Computed values

Task: estimate the HSEsol result for intermetallic TiV₃Ru₄ in P4/mmm.
Answer: cell volume per atom 13.1 Å3/atom

Task: estimate the PET-OMAD-S (machine-learned potential) result for calcium copper arsenide (CaCuAs) in P6₃/mmc.
Answer: cell volume per atom 19.3 Å3/atom

Task: estimate the r²SCAN result for intermetallic AgIn₂ in Fm3̄m.
Answer: cell volume per atom 24.1 Å3/atom
Experiment gives AgIn2 (I4/mcm) a volume of 22.17 Å³/atom (diffraction).

Task: estimate the PET-OMAD-S (machine-learned potential) result for Sn₂CN₄ in Aea2.
Answer: cell volume per atom 19.1 Å3/atom